First-principles data

We ran DFT-r2SCAN on Au₆ZnGa₂ [C2/m, #12] and found that its interband ε2 (3 eV) is 6.3 and its interband ε2 (5 eV) is 4.5.

When MgAu₆Zn [P4/mmm, #123] is calculated with DFT-r2SCAN, the volume is 17 Å³/atom.

When SrPd2AsP [I4mm] is calculated with DFT-r2SCAN, the electrons per atom (filled shells, Pd 4d) is 9.3, the band centre from the Fermi level (filled shells, Pd 4d) is -3.30 eV, the electrons per atom (filled shells, As 4s) is 1.7, the band centre from the Fermi level (filled shells, As 4s) is -11.49 eV, the electrons per atom (filled shells, As 4p) is 3.8 and the band centre from the Fermi level (filled shells, As 4p) is -3.81 eV.

We ran DFT-HSE06 on CuInAl4Se8 [C2] and found that its computed least direct gap is 1.74 eV and its computed band gap with spin-orbit coupling is 1.72 eV.

We ran DFT-r2SCAN on SmCo₂Al₈ [Pbam, #55] and found that its formation energy is -0.4 eV/atom.

We ran r2SCAN+rVV10 on Cr₂AsTe₆ [P-31m, #162] and found that its sizes of spin moments (with spin-orbit coupling, Cr) is 3.08 μB and its sizes of spin moments (with spin-orbit coupling, Te) is 0.15 μB.

When the 121Sb Mössbauer spectrum of L21 MgNi₂Sb is calculated with DFT-r2SCAN, the isomer shift against InSb (Sb) is 3.26 mm/s and the quadrupole coupling (Sb) is 0.00 mm/s.

We ran r2SCAN+U on AgMoF₆ [P-1, #2] and found that its elastic constant (C44) is 9.7 GPa, its elastic constant (C55) is 9.1 GPa, its elastic constant (C66) is 5.2 GPa, its elastic constant (C14) is -5.0 GPa, its elastic constant (C15) is -5.7 GPa and its elastic constant (C16) is 1.1 GPa.

When AgSiP [R3m, #160] is calculated with DFT-r2SCAN, the electrons per atom (filled shells, Ag 4d) is 9.8, the band centre from the valence band top (filled shells, Ag 4d) is -3.55 eV, the electrons per atom (filled shells, Si 3p) is 2.6, the electrons per atom (filled shells, P 3p) is 3.7 and the band centre from the valence band top (filled shells, P 3p) is -3.36 eV.

We ran r2SCAN shifted to the HSE06 gap on Ba₂AgPuO₆ [C2/m, #12] and found that its computed onset above band gap is 0.06 eV, its onset of direct absorption at 10 per μm is 2.47 eV, its direct absorption at 589 nm is 0.00 per μm and its efficiency of an ideal solar cell 0.5 μm thick by direct absorption is 15.2 %.

When Hg₃SbAsS₃ [P2₁/c, #14] is calculated with r2SCAN+rVV10, the mean Bader charge (Hg) is 0.35 e, the mean Bader charge (Sb) is 1.23 e, the mean Bader charge (As) is -0.03 e and the mean Bader charge (S) is -0.75 e.

When HfHCl₃ [Ima2, #46] is calculated with r2SCAN+rVV10 shifted to the HSE06 gap, the refractive index at 589 nm (along a) is 1.77, the refractive index at 589 nm (along b) is 1.62 and the refractive index at 589 nm (along c) is 1.71.

We ran DFT-r2SCAN on YAcWO₆ [P312, #149] and found that its distance to the next valence band is 0.23 eV.

When C22H8F8 [P-1] is calculated with DFT-HSE06, the computed band gap is 3.4 eV.

When BaFe₂As₂ [I4/mmm, #139] is calculated with DFT-r2SCAN, the log moment slope with log volume is 0.45 and the hydrostatic bulk modulus is 59.3 GPa. Experiment gives it a bulk modulus of 65.7 GPa (tetragonal ThCr2Si2-type, 300 K, high-pressure synchrotron powder XRD).

When Pd₁₄InGa [P4/mmm, #123] is calculated with DFT-r2SCAN, the states at the Fermi level is 1.03 per eV per atom.